First-principles data

[PET-OMAD-S (machine-learned potential)] L12 Ag3In (remark: without LO-TO splitting): highest phonon wavenumber at q = 0 (without LO–TO splitting) = 158 cm^-1
[SCC-DFTB (tight binding)] Si-XII, at 7.5 gigapascals (remark: without LO-TO splitting): highest phonon wavenumber at q = 0 (without LO–TO splitting) = 514 cm^-1; vs expt.: Si (diamond cubic, Fd-3m) at ambient pressure: highest zone-centre phonon 520.4 cm⁻¹ (Raman spectroscopy)
[DFT-PBE] K2LiBiCl6 (P4/mmm): formation enthalpy = -1.64 eV atom⁻¹
[DFT (LDA)] Al2PdAu (Fm-3m): volume = 14.6 A^3/atom
[r²SCAN+rVV10] ordered GeS0.5Se0.5 (Amm2): hole conductivity effective mass (directional harmonic mean) = 0.118 m_0
[DFT-r2SCAN] Nb2Mo2CN3 (P2/m), +2% uniaxial strain along [010]: density of states within about 0.2 eV of the Fermi energy = 0.250 states/eV per atom
[LDA+SOC] ZrSi (Fm-3m), using the ZrAs cell parameters: density of states within about 0.2 eV of the Fermi energy = 0.256 states/eV per atom, average band velocity magnitude at EF = 3.976 10⁵ m/s
[HSE06@PBE] ordered Sn0.5Ge0.5Sb2Te4 (P2/m), under uniaxial strain of +1.5% in the [100] direction, other dimensions fixed: calculated lowest direct bandgap = 0.348 eV
[DFT-PBEsol] 8H-SiC: hole conductivity effective mass (directional harmonic mean) = 0.627 m_0; vs expt.: SiC (6H, P63mc): hole mass 1 m_e (single overall value)
[MACE-MPA-0 (machine-learned potential)] GeSi9 (I-4), -2.4% biaxial strain in the (001) plane, other dimensions held: E(ε) − E(0) = 14.96 meV atom⁻¹, half-trace of the in-plane stress tensor (compression negative) = -5.082 GPa
[PET-MAD-S 1.6 (machine-learned potential)] In6GaAs7 (R3m): Hill-averaged shear modulus GH = 25.65 GPa, aggregate Young's modulus Y (VRH) = 66.82 GPa, C11 = 95.64 GPa, C12 = 39.42 GPa, C13 = 32.43 GPa, C33 = 107.3 GPa
[PW91] InGaPSb (Pmm2) (remark: without LO-TO splitting): highest phonon wavenumber at q = 0 (without LO–TO splitting) = 290 cm^-1
[PBE+U] Li2V4O9 (C2/c): volume = 10.2 A^3/atom
[DFT-HSE06] 1T-HfS2, ε_biax = +3% in the (0001) plane, all other strains zero: calculated band gap Eg = 1.98 eV; vs expt.: HfS2 (P-3m1): band gap 1.96 eV (n-type)
[PET-OMat-S (machine-learned potential)] PbFe2SnO6 (P4/mmm) (remark: without LO-TO splitting): highest phonon wavenumber at q = 0 (without LO–TO splitting) = 566 cm^-1
[DFT (LDA)] AgCu5Cl6 (P3m1), under uniaxial strain of +1.5% in the [11-20] direction, other dimensions fixed: E(ε) − E(0) = 0.730 meV atom⁻¹, applied uniaxial stress (σ > 0 for tension) = 1.117 GPa
[DFT-PBEsol] InGa2P2Sb (P3m1): mass density = 4.951 g/cm3, average nearest-neighbour interatomic distance = 2.467 angstrom, a-axis lattice constant = 4.061 angstrom, unit-cell parameter c = 10.28 angstrom, mean bond length between the P site and its 4 nearest neighbours = 2.445 angstrom
[optB88-vdW] YScIn2N4 (Pmm2), +0.8% [100] uniaxial strain: calculated band gap Eg = 1.11 eV
[MACE-MPA-0 (machine-learned potential)] SiZrCrN3 (P3m1): Hill-averaged shear modulus GH = 82.73 GPa, aggregate Young's modulus Y (VRH) = 216.9 GPa, C11 = 292.4 GPa, C12 = 182.3 GPa, C13 = 119.7 GPa, C33 = 299.6 GPa
[DFT-PBEsol] HfSi2O6 (C222), at 2 GPa (remark: doubtful): hole conductivity effective mass (directional harmonic mean) = 1.912 m_0
[DFT (LDA)] GeSi5N8 (Pm), -1.6% biaxial strain in the (010) plane: volume = 10.4 A^3/atom
[SevenNet-l3i5 (machine-learned potential)] InSc3O6 (Cm): volume = 12.7 A^3/atom
[DFT-PBEsol] K2PbSnF6 (P4/mmm): calculated band gap Eg = 1.96 eV
[r²SCAN+D3(BJ)] Hg2AsI (R3m), (0001) plane strained biaxially by +1.6%: density of states within about 0.2 eV of the Fermi energy = 0.059 states/eV per atom
[DFT-PBEsol] LiGa3 (Pm-3m) (remark: without LO-TO splitting): highest phonon wavenumber at q = 0 (without LO–TO splitting) = 317 cm^-1
[DFT (LDA)] 3R graphite (C), initial structure: R-3m, variant 1: Hill-averaged shear modulus GH = 123.8 GPa, aggregate Young's modulus Y (VRH) = 300.1 GPa, C11 = 1138 GPa, C12 = 224.7 GPa, C13 = -3.31 GPa, C33 = 43.76 GPa; vs expt.: C (Fd-3m): shear modulus 535.7 GPa (295 K, Voigt-Reuss-Hill average of measured elastic constants); C (diamond, Fd-3m): Young's modulus 1100 GPa (bulk)
[PET-OMat-S (machine-learned potential)] TiNb3CN3 (P4/mmm): volume = 10.8 A^3/atom
[DFT-r2SCAN] PbZrO3 (P4mm): a-axis lattice constant = 4.134 angstrom, unit-cell parameter c = 4.281 angstrom, mass density = 7.863 g/cm3, average nearest-neighbour interatomic distance = 2.135 angstrom; vs expt.: PbZrO3 (Pbam): density 8.3 g/cm³
[revPBE] Hf4ZnSn (C2/m), (001) plane strained biaxially by +1.5%: volume = 21.7 A^3/atom
[PBE+D3(BJ)] In3NSb2 (Immm): density of states within about 0.2 eV of the Fermi energy = 0.336 states/eV per atom
[PBE+D3(BJ)] ZrSnS3Se (P3m1): a-axis lattice constant = 3.678 angstrom, unit-cell parameter c = 11.78 angstrom, mass density = 4.634 g/cm3, average nearest-neighbour interatomic distance = 2.590 angstrom, shortest Sn nearest-neighbour distance = 2.584 angstrom, longest Sn–neighbour distance in the first coordination sphere = 2.586 angstrom
[GFN1-xTB (tight binding)] fluorite-type CoSi2, -3% [110] uniaxial strain (remark: without LO-TO splitting): highest phonon wavenumber at q = 0 (without LO–TO splitting) = 345 cm^-1